When Ti3Ni4Ge2Si2 (space group Immm) (+2% biaxial strain in the (001) plane) is calculated with AM05, the D(E) averaged from about 0.4 eV below to about 0.4 eV above EF is 0.571 states/eV per atom.
We ran vdW-DF-C09 on CsAs4N3O6 (space group P6/mmm) and found that its calculated minimum direct band gap is 3.141 eV.
We ran DFT-r2SCAN on K6Bi2SC4O16 (space group Fd-3) and found that its mass per unit volume is 3.515 g/cm³, its nearest-neighbor distance averaged over all atoms is 1.688 angstrom, its lattice parameter a is 15.52 angstrom and its mean K-site bond distance (CN = 6) is 2.708 angstrom.
We ran DFT-r2SCAN on PbCoF4 (space group C2/m) and found that its bulk modulus is 47 GPa.
We ran PET-MAD-S 1.6 (machine-learned potential) on La5YSb6 (space group C2/m) and found that its G_Hill is 28.64 GPa, its VRH Young's modulus is 71.98 GPa, its isotropic Poisson ratio (VRH) is 0.257, its longitudinal sound velocity vl (polycrystalline) is 3.782 km s⁻¹, its polycrystalline shear wave velocity is 2.163 km s⁻¹ and its ΘD (elastic) is 220.4 K.
We ran MS-B86bl on NiAuIn (space group Imma) (+1.6% uniaxial strain along [010]) and found that its D(E) averaged from about 0.2 eV below to about 0.2 eV above EF is 0.449 states/eV per atom.
When Mo3VSe3Te5 (space group P3m1) (at 1.5 GPa) is calculated with r2SCAN+rVV10, the calculated band gap is 0.00 eV.
We ran AM05 on Sr6AgIn (space group I4/mmm) (remark: doubtful: it includes the strain energy of another functional's geometry) and found that its ΔEf is -0.14 eV per atom.
As measured, unstrained WC (P-6m2) has a volume of 10.38 Å³/atom (diffraction). When WC (space group P4/nmm) (+2.25% biaxial strain in the (100) plane) is calculated with DFT-PBEsol, the average volume per atom is 10.6 A^3/atom.
We ran DFT-HSE06 on Pd2Al3 (space group P6_3/mmc) and found that its average volume per atom is 16.9 A^3/atom.
When Sr3MnN3 (space group Cmcm) is calculated with DFT-PBEsol, the maximum atom-resolved spin moment is 1.500 Bohr magnetons.
When ZrCu2Pb (space group P6_3/mmc) (on the lattice of ZrCu2Sn) is calculated with DFT-PBEsol, the reflectance at 589 nm is 57.55 %, the real refractive index (589 nm) is 4.922, the extinction coefficient at 589 nm is 3.364, the real refractive index (193 nm) is 1.345 and the extinction coefficient at 193 nm is 2.327.